First-principles data

FeMn2Pt (space group P4/mmm, no. 123) by PBE → largest atomic moment 3.20 μB, magnetisation 0.39 T, size of the spin polarisation at Fermi level 45 %
β-TiFeH (space group Pmma) by r2SCAN → calculated band gap 0.0 eV
Bi4Gd2O9 (space group P4_2/mcm, no. 132) by r2SCAN → largest atomic moment 6.86 μB, magnetisation 0.00 T, lead of parallel spins over the best other order -1 meV per magnetic atom
TlFeCl3F (space group Amm2) by r2SCAN+U+rVV10 → formation energy -1.4 eV/atom
Ce3O12Sc4 (space group R3, no. 146) by HSE06 → calculated band gap 3.9 eV
Li2CuNbO4 (space group Cmcm), no spin by r2SCAN → calculated band gap 2.4 eV
gamma′-tetracobalt nitride by PBE → density 8.05 g/cm³, energy above competing phases 92 meV/atom, cohesive energy 4.98 eV/atom, states at Fermi level 1.49 per eV per atom
Cs3CdCl5 (space group I4/mcm) by r2SCAN+rVV10 → density 3.69 g/cm³, energy above competing phases 28 meV/atom, cohesive energy 3.19 eV/atom
BO3PSr3 (space group P6_3/mmc, no. 194) by PBE → volume 19 Å³/atom [experiment: volume 19.02 Å³/atom (diffraction)]
HO5V4 (space group C2, no. 5) by HSE06 → largest atomic moment 1.77 μB, magnetisation 0.00 T, lead of parallel spins over the best other order -70 meV per magnetic atom
Al3Ir5Ni3Si5 (space group P1, no. 1) by r2SCAN → magnetic moment 0.0 μB/atom
N2ScZr (space group P4/mmm, no. 123) by the RPA on formation and cohesion (on PBE's orbitals) → cohesive energy by the RPA 6.77 eV per atom, formation energy by the RPA -1.98 eV per atom